According to r²SCAN+D3(BJ), C12H14Ru in P2_12_12_1 (at 4.5 GPa) has a unit-cell parameter a of 5.458 angstrom, a cell length b of 7.435 angstrom, a lattice parameter c of 18.70 angstrom, a density ρ of 2.269 g/cc, an avg. NN distance r_NN of 1.120 angstrom and a shortest H–X distance (X in the first shell) of 1.077 angstrom. In experiments on C12H14Ru (P212121), a = 5.953, b = 7.958, c = 19.791 Å (100 K, diffraction, on the paper's own axes).

According to r2SCAN, MgLa2CrO6 in R-3 (+1.6% biaxial strain in the (0001) plane) has a unit-cell parameter a of 5.618 angstrom, a lattice parameter c of 13.15 angstrom, a density ρ of 6.236 g/cc, an avg. NN distance r_NN of 2.043 angstrom, a shortest O–X distance (X in the first shell) of 1.929 angstrom and a longest O–neighbour distance in the first coordination sphere of 2.058 angstrom.

According to r²SCAN+D3(BJ), Hf2Pt2S3Se5 in P3m1 (at 4 GPa) has a unit-cell parameter a of 3.629 angstrom, a lattice parameter c of 21.55 angstrom, a density ρ of 8.363 g/cc, an avg. NN distance r_NN of 2.506 angstrom, a shortest Pt–X distance (X in the first shell) of 2.407 angstrom and a longest Pt–neighbour distance in the first coordination sphere of 2.482 angstrom.

According to r2SCAN, Zr2BN in Cmcm has a unit-cell parameter a of 3.370 angstrom, a cell length b of 19.08 angstrom, a lattice parameter c of 3.207 angstrom, a density ρ of 6.679 g/cc and an avg. NN distance r_NN of 2.121 angstrom.

At the PBEsol level, wurtzite cadmium oxide in P6_3mc (+1% uniaxial strain along [11-20]) shows a unit-cell parameter a of 3.632 angstrom, a lattice parameter c of 5.639 angstrom, a density ρ of 6.572 g/cc, an avg. NN distance r_NN of 2.189 angstrom, a shortest O–X distance (X in the first shell) of 2.189 angstrom and a longest O–neighbour distance in the first coordination sphere of 2.217 angstrom. Measurements on unstrained CdO (cubic, Fm-3m) find a density of 8150 kg/m³ (298 K).

According to r2SCAN, Hf2TiPd2Ni2Sb4 in Pm (at 4 GPa) has a unit-cell parameter a of 6.669 angstrom, a cell length b of 4.041 angstrom, a lattice parameter c of 7.558 angstrom, a density ρ of 9.963 g/cc, an avg. NN distance r_NN of 2.580 angstrom and a shortest Sb–X distance (X in the first shell) of 2.498 angstrom.

According to r²SCAN+D3(BJ), HfTiS2Se2 in P-3m1 (+0.5% biaxial strain in the (0001) plane) has a unit-cell parameter a of 3.602 angstrom, a lattice parameter c of 11.81 angstrom, a density ρ of 5.609 g/cc, an avg. NN distance r_NN of 2.549 angstrom, a shortest Hf–X distance (X in the first shell) of 2.633 angstrom and a longest Hf–neighbour distance in the first coordination sphere of 2.633 angstrom.

According to r2SCAN, intermetallic AuPd2CuSn2 in P3m1 has a unit-cell parameter a of 4.530 angstrom, a lattice parameter c of 5.746 angstrom, a density ρ of 11.56 g/cc, an avg. NN distance r_NN of 2.722 angstrom and a longest Cu–neighbour distance in the first coordination sphere of 3.409 angstrom.

According to r2SCAN, InAl2GaSb3As in Pm (-1% biaxial strain in the (001) plane) has a unit-cell parameter a of 7.057 angstrom, a cell length b of 4.293 angstrom, a lattice parameter c of 7.562 angstrom, a density ρ of 4.920 g/cc, an avg. NN distance r_NN of 2.592 angstrom and a shortest Ga–X distance (X in the first shell) of 2.567 angstrom.

According to HSE06+D3, acetonitrile (C2H3N) in Cmc2_1 (at 3 GPa) has a unit-cell parameter a of 5.578 angstrom, a cell length b of 4.950 angstrom, a lattice parameter c of 7.319 angstrom, a density ρ of 1.349 g/cc and an avg. NN distance r_NN of 1.110 angstrom.

According to r²SCAN+D3(BJ), MoTaS2Se2 in P-6m2 has a unit-cell parameter a of 3.313 angstrom, a lattice parameter c of 12.58 angstrom, a density ρ of 6.929 g/cc, an avg. NN distance r_NN of 2.496 angstrom, a shortest Ta–X distance (X in the first shell) of 2.465 angstrom and a longest Ta–neighbour distance in the first coordination sphere of 2.465 angstrom.

According to r2SCAN, In4Al2NSb5 in Pm has a unit-cell parameter a of 7.562 angstrom, a cell length b of 4.360 angstrom, a lattice parameter c of 10.68 angstrom, a density ρ of 5.357 g/cc, an avg. NN distance r_NN of 2.542 angstrom and a β angle of the conventional unit cell of 90.37 degrees.